First-principles data

ordered TiSi0.5Ge0.5, (010) slab, approximately 7 Å thick, indexed in the ordered unit cell, with Pt on the outermost Ge sites by DFT-r2SCAN (remark: doubtful) → N(E) within ~0.2 eV of EF 0.748 states/eV per atom
GeSi2N4 in I-42d, O at the N position, 1 out of 16 by DFT-PBE → cell parameter a 6.607 angstrom, c-axis length 6.753 angstrom, ⟨dNN⟩ (dopant site, 3-fold coordination) 1.922 angstrom, lattice volume change on a per-atom basis 1.784 %
ScTiN2 (scandium titanium nitride) in P4/mmm, Al at the Sc position, 1 out of 8 by DFT-r2SCAN → N(E) within ~0.4 eV of EF 0.279 states/eV per atom
rock-salt YN in Fm-3m by WC → average volume per atom 14.4 Å³ per atom [experimental value: volume 14.65 Å³/atom (diffraction)]